First-principles data

Task: estimate the BLYP result for a slab model of the (100) surface of MoPt (about 11 Å thick ({0001} on the underlying hexagonal axes), with Co for the outermost Mo).
Answer: work function φ 4.28 eV

Task: estimate the GGA-PBE result for Cs2PdHgI5Cl (#42) (remark: doubtful).
Answer: direction-averaged optical dielectric constant 5.892 and mean long-wavelength refractive index 2.427

Task: estimate the PBE0@PBE result for a free-standing 2D crystal of Ge2CO2 (#119) (1 layer).
Answer: EA 4.89 eV

Task: estimate the LDA result for the (10-11) surface of rhombohedral Bi (R-3m) (11.3 Å film) (remark: doubtful).
Answer: work function φ 4.57 eV
As measured, Bi (α-As type, R-3m) has a work function of 4.3 eV.

Task: estimate the r2SCAN+D3(BJ) result for a substitutional As impurity at the Se site (site 4 of 4) in TaWSe4 (#164) (1 in 24).
Answer: lattice parameter along the a axis 3.376 angstrom, lattice parameter c 25.93 angstrom, mean dopant-site bond length (CN = 3) 2.553 angstrom and relative change in volume per atom -0.063 %

Q: What does GGA-PBE give for WIrO6 (#123)?
A: The lattice parameter along the a axis is 5.387 angstrom and the lattice parameter c is 3.802 angstrom.

Task: estimate the PBE+D3(BJ) result for a substitutional I impurity at the Se site in MgAl2S2Se2 (#166) (under -2.4% of biaxial strain in the (0001) plane (on the ordered crystal's own axes), 25% I).
Answer: lattice parameter along the a axis 3.694 angstrom, lattice parameter c 38.23 angstrom, mean dopant-site bond length (CN = 3) 2.822 angstrom and relative change in volume per atom 1.129 %

Q: What does LDA give for a sheet of HfZrS2Se2 (Cm) (2 layers) (remark: doubtful)?
A: The ionization energy is 5.95 eV.

Task: estimate the optB88-vdW result for a substitutional Te impurity at the Se site (site 1 of 3) in ordered PtS0.5Se1.5 (#156) (1 in 12).
Answer: density of states N(E) averaged over approximately EF ± 0.4 eV 0.248 states/eV per atom

Task: estimate the HSE06@PBE result for a free-standing 2D crystal of WSeTe (#164) (1 layer) (remark: doubtful).
Answer: EA 2.84 eV

Q: What does GGA-PBE give for the (001) IrSi surface (#198) (9.5 Å film)?
A: The work function φ is 4.68 eV.
Measurements on IrSi (Pnma) find a work function of 5.08 eV (photoemission in UHV).

Task: estimate the MACE-MPA-0 (machine-learned potential) result for NbVO4 (#109) (remark: without LO-TO splitting).
Answer: highest optical phonon frequency at Γ 781 cm⁻¹

Task: estimate the SCAN result for a sheet of Ta2MoWS8 (remark: doubtful: it includes the strain energy of another functional's geometry).
Answer: E_mix (reference: TaWS4 and TaMoS4 sheets of the same type) -0.874 meV atom⁻¹

Task: estimate the PET-MAD-S 1.6 (machine-learned potential) result for the (010) Mg2Bi surface (#38) (5.3 Å film).
Answer: specific surface energy 0.50 J/m^2

Q: What does GGA-PBEsol give for the neutral In vacancy in a sheet of BiInSe3 (35-atom cell) (remark: doubtful)?
A: The work function φ is 5.75 eV.

Task: estimate the GGA-PBE result for the (11-20) ScTe2Sb3Se surface (#160) (10.4 Å film).
Answer: specific surface energy 0.14 J/m^2

Q: What does GGA-PBEsol give for the (110) gamma-TaNO surface (3.7 Å film)?
A: The ionization energy is 6.40 eV.

Q: What does r2SCAN+D3(BJ) give for a free-standing 2D crystal of CuI (#129) (2 layers)?
A: The calculated Eg (direct) is 2.364 eV.
Experiment gives bulk CuI (F-43m) a band gap of 2.95 eV (298 K).

Q: What does LDA give for AlIn2Ga3As6 (#157)?
A: The alloy formation enthalpy from the P3m1 parent compounds InGaAs2 and AlGaAs2 is -4.332 meV atom⁻¹.

Task: estimate the r²SCAN result for a substitutional In impurity at the Mg site in ordered Mg0.75Zn0.25O (#221) (1 in 12).
Answer: calculated largest gap near EF 2.385 eV and calculated E_LUMO − E_HOMO 0.000 eV

Task: estimate the GGA-PBE result for ordered LiTa0.5Nb0.5O3 (#5) (remark: doubtful).
Answer: conduction-band effective mass 4.15 m_e

Q: What does LDA give for ordered In0.5Al0.5GaO3 (#146)?
A: The conduction-band effective mass is 0.24 m_e.

Task: estimate the GGA-PBE result for the (10-10) surface of TiCrAlC (P-3m1) (5.1 Å film) (remark: doubtful).
Answer: specific surface energy 2.54 J/m^2

Q: What does PBEsol+U give for a (111) slab of cuprite (Cu2O) (7.3 Å film) (remark: doubtful: it includes the strain energy of another functional's geometry)?
A: The specific surface energy is 0.92 J/m^2.